Calculated properties

formula  symmetry  system  method  remark  result  experiment
Ga5P2AsSb2  Imm2, No. 44  -  PET-OMAD-S (machine-learned potential)  -  E_form -0.2 eV atom⁻¹  -
CuAg2SbTe4  I-42m, No. 121  -  DFT (PBEsol)  -  E_form 0.0 eV atom⁻¹  -
Ir2FeHf3  P4/mmm, No. 123  -1.2% biaxial strain in the (001) plane  DFT (PBEsol)  doubtful  net magnetic moment μ 0.2 Bohr magnetons per atom  -
ReMoTiS6  Cm, No. 8  +3.6% uniaxial strain along [100], other dimensions held  rev-vdW-DF2  -  calculated Eg 0.0 eV  -
SnIr7  Fm-3m, No. 225  -  revTPSS  -  calculated Eg 0.0 eV  -
C6H6N4O2  P-1  -2% biaxial strain in the (100) plane  r2SCAN+D3(BJ)  -  lattice parameter a 5.073 angstrom; lattice parameter b 6.885 angstrom; unit-cell parameter c 9.722 angstrom; calculated density 1.748 g/cm^3; mean NN distance 1.151 angstrom; min. N–1NN distance 1.013 angstrom  C6H6N4O2 (P-1): a = 5.025, b = 7.098, c = 10.12 Å (single crystal, 153 K, single-crystal diffraction, on the paper's own axes)
TaRuCoAl  Pmmm  -  HSE06 hybrid DFT  -  net magnetic moment μ 0.3 Bohr magnetons per atom  -
Hg2CdS2Se  Cmc21, No. 36  -  PET-OMat-S (machine-learned potential)  -  E_form -0.3 eV atom⁻¹  -
Cr5Ge3  I4/mcm, No. 140  -  DFT (PBEsol)  -  E_form 0.0 eV atom⁻¹  -
V9Se8  P1, No. 1  -  PET-OMAD-S (machine-learned potential)  without LO-TO splitting  highest-frequency Γ mode without LO–TO splitting 328 1/cm  -
ordered Mg0.5Hg0.5Te  Pmn21, No. 31  -1.5% uniaxial strain along [010]  PBEsol+D3  -  electron band mass 0.08 m₀  -
Fe3PbTe2  P63/mmc  -  r2SCAN+rVV10  -  density of states within about 0.4 eV of the Fermi energy 0.626 states/eV per atom; spin polarisation in the vicinity of the Fermi level -52.16 %; largest on-site spin moment 3.042 μ_B  -